Calculated properties

Within PBE, NaMnO2 in No. 2 (+1% strain applied along the [001] axis) is found to have a longest distance from O to its first shell of neighbours of 1.926 Å and a mean transverse strain of -0.216 %.

Within LDA, B3N2P in No. 44 (-1.6% strain applied along the [100] axis) (remark: doubtful: the gap is so narrow that the bands may be inverted) is found to have a mean electron effective mass of 0.26 m_e.

Within PET-OMAD-S (machine-learned potential), Cd3SSeTe in No. 44 is found to have a bulk modulus of 50 GPa.

In2BAlN4 in I-42m was studied in PET-MAD-S 1.6 (machine-learned potential), where its formation energy equals -0.5 eV/atom.

In2TeSe in Cm (Cm order with 56% unlike pairs) was studied in PBE+D3(BJ), where its density equals 5.606 g/cm³, its mean distance to the nearest neighbour equals 2.727 Å, its lattice constant a equals 21.67 Å, its lattice constant b equals 4.194 Å, its lattice constant c equals 8.901 Å and its β of the conventional cell equals 106.6 °.

K2AgSbBr6 in Fm-3m (at 4 GPa) was studied in HSE06@PBE, where its calculated smallest direct gap equals 2.649 eV.

Within HSE06@PBE, Sn2S3Se in P3m1 is found to have a calculated smallest direct gap of 1.828 eV.

SnCoH3 in No. 63 was studied in optB86b-vdW (remark: doubtful: it includes the strain energy of another functional's geometry), where its formation energy equals 0.2 eV/atom.

Within HSE06@PBE, SiO2 in No. 155 is found to have a calculated band gap of 7.4 eV. Experiment gives SiO2 (amorphous, fused silica) a band gap of 9.0 eV (298 K).

Within PBE0, Ta2O5 in No. 59 (keeping the V2O5 lattice) is found to have a calculated band gap of 5.0 eV. Experiment gives Ta2O5 (phase not stated) a band gap of 4.0 eV (n-type).

AgNi2Sb in No. 166 (at 4.5 GPa) was studied in r2SCAN, where its lattice constant a equals 4.300 Å, its lattice constant c equals 21.70 Å, its density equals 9.951 g/cm³, its mean distance to the nearest neighbour equals 2.542 Å and its mean distance from the Ni site to its first shell of neighbours equals 2.707 Å.

InAl7N8 in No. 6 (keeping the GaAl7N8 lattice) was studied in GLLB-SC, where its calculated smallest direct gap equals 4.878 eV.

Within PBE, Ca2CoSi3 in No. 58 is found to have a volume of 19 Å³/atom.

KMnB3O6 in P-1 was studied in PBE+U, where its lattice constant a equals 7.037 Å, its lattice constant b equals 7.048 Å and its lattice constant c equals 7.204 Å.

Within HSEsol, Ti2N2O in No. 36 (-1.5% strain applied along the [100] axis) is found to have a calculated smallest direct gap of 3.243 eV.

ScTaN2 in No. 194 was studied in PET-OMat-S (machine-learned potential), where its volume equals 11 Å³/atom.

Within revTPSS, eta-MgZn2 (remark: doubtful: it includes the strain energy of another functional's geometry) is found to have a formation energy of -0.1 eV/atom. Measurements on it find a formation enthalpy of -32.7 kJ/mol (298 K, tin solution calorimetry).

TiNbCAl in No. 160 (keeping the TiNbCSi lattice) was studied in PBE, where its density of states within about 0.2 eV of the Fermi level equals 0.353 states/eV per atom and its mean Fermi velocity equals 3.324 10⁵ m/s.

AlB3N4 in No. 44 (at 1 GPa) was studied in PBE+D3(BJ), where its mean electron effective mass equals 0.76 m_e.

ZrGeSi2O8 in No. 5 (biaxially strained by -3% in the (100) plane) was studied in PBEsol, where its longest distance from Zr to its first shell of neighbours equals 1.948 Å and its strain normal to the (100) plane equals -0.377 %.

Within PET-OMAD-S (machine-learned potential), CsInS2 in No. 122 is found to have a formation energy of -0.9 eV/atom.

CdSnMgO3 in No. 99 (at 4 GPa) was studied in PBE+D3(BJ), where its lattice constant a equals 3.923 Å, its lattice constant c equals 10.38 Å, its density equals 6.310 g/cm³, its mean distance to the nearest neighbour equals 2.109 Å, its shortest distance from O to its first shell of neighbours equals 1.964 Å and its longest distance from O to its first shell of neighbours equals 2.289 Å.

hcp Al (at 4.5 GPa) was studied in AM05, where its volume equals 15 Å³/atom. In experiments on Al (Fm-3m) at ambient pressure, the volume is 16.60 Å³/atom (diffraction).

Ni3SeO6 in No. 146 (biaxially strained by +1% in the (10-10) plane) was studied in PBEsol (remark: not the ground state), where its volume equals 10 Å³/atom.